1. TlMo<sub>3</sub>S<sub>3</sub> [#176]: a Pourbaix diagram (r²SCAN, with tabulated energies of ions and oxides) fraction of atoms, not counting oxygen and hydrogen, that pass into solution or the gas phase at pH 0 and a potential of 0 V 36 %, volume ratio of oxygen-containing solid products to the parent phase at pH 0 and 0 V 0.0, Pourbaix decomposition energy at pH 0 and 0 V 0.41 eV/atom
2. RbMo3Te3 [P63/m]: a Pourbaix diagram (r²SCAN+rVV10, with tabulated energies of ions and oxides) fraction of atoms, not counting oxygen and hydrogen, that pass into solution or the gas phase at pH 0 and a potential of 0 V 57 %, volume ratio of oxygen-containing solid products to the parent phase at pH 0 and 0 V 0.0
3. PbMo6Se6S2 [P-1]: a Pourbaix diagram (r²SCAN, with tabulated energies of ions and oxides) fraction of atoms, not counting oxygen and hydrogen, that pass into solution or the gas phase at pH 0 and a potential of 0 V 20 %, volume ratio of oxygen-containing solid products to the parent phase at pH 0 and 0 V 0.0, Pourbaix decomposition energy at pH 0 and 0 V 0.27 eV/atom